## ordered AlP0.75As0.25 [R3m]
MACE-MPA-0 (machine-learned potential) results
bulk modulus B_0: 94 GPa

## HfC [Fm-3m], on the lattice of TaC
GGA-PBEsol results
bulk modulus B_0: 393 GPa
experiment: unstrained HfC (B1 NaCl, Fm-3m): bulk modulus 242 GPa (298 K)

## CrFeB8 [P2/m]
MACE-MPA-0 (machine-learned potential) results
bulk modulus B_0: 275 GPa

## ordered Sr0.5Ba0.5O [R-3m], at 4 GPa
GGA-PBE results
bulk modulus B_0: 93 GPa

## YAgGe [P-62m]
GGA-PBEsol results
bulk modulus B_0: 96 GPa

## HfPtS2Se2 [P2/m]
PBE+D3(BJ) results
bulk modulus B_0: 38 GPa

## Nb5C2N3 [R-3m]
PET-OMAD-S (machine-learned potential) results
bulk modulus B_0: 283 GPa

## TlAl2P3 [I-4m2]
LDA results
bulk modulus B_0: 79 GPa

## YPb3 [Pm-3m]
vdW-DF-cx results
bulk modulus B_0: 55 GPa

## δ′-NbN [P63/mmc]
GGA-PBE results
bulk modulus B_0: 304 GPa
experiment: NbN (hexagonal epsilon-NbN, P63/mmc): bulk modulus 360 GPa (powder, synchrotron XRD in diamond-anvil cell)

## cubic LaOF [F-43m]
GGA-PBE results
bulk modulus B_0: 119 GPa

## wurtzite GaN
GFN1-xTB (tight binding) results
bulk modulus B_0: 98 GPa
experiment: bulk modulus 187 GPa (wurtzite, high-pressure X-ray diffraction)

## Al5Ga2N7 [R3m]
PET-OMat-S (machine-learned potential) results
bulk modulus B_0: 184 GPa

## LiFeAsO4 [I-4]
PET-OMat-S (machine-learned potential) results
bulk modulus B_0: 52 GPa

## NiAs-type TiAs [P63/mmc], optimized from the NiAs prototype
LDA results
bulk modulus B_0: 136 GPa

## NbW2MoSi8 [P2/m]
PET-MAD-S 1.6 (machine-learned potential) results
bulk modulus B_0: 187 GPa

## cubic SrSnO3 [Pm-3m], at 12 GPa
GGA-PBE results
bulk modulus B_0: 198 GPa

## SnSiC2 [R3m]
GGA-PBEsol results
bulk modulus B_0: 169 GPa

## Mg3SSe2 [P-3m1]
PET-MAD-S 1.6 (machine-learned potential) results
bulk modulus B_0: 70 GPa

## Hg2AsI [R3m]
PET-MAD-S 1.6 (machine-learned potential) results
bulk modulus B_0: 27 GPa

## SiC [Imm2]
GGA-PBEsol results
bulk modulus B_0: 199 GPa
experiment: SiC (cubic, F-43m): bulk modulus 225 GPa

## Ti3VO8 [Cm]
PET-OMat-S (machine-learned potential) results
bulk modulus B_0: 165 GPa

## SnSi2O6 [C2]
SevenNet-l3i5+D3(BJ) (machine-learned potential) results
bulk modulus B_0: 36 GPa

## pyrite-type ZnSe2 [Pa-3]
LDA results
bulk modulus B_0: 75 GPa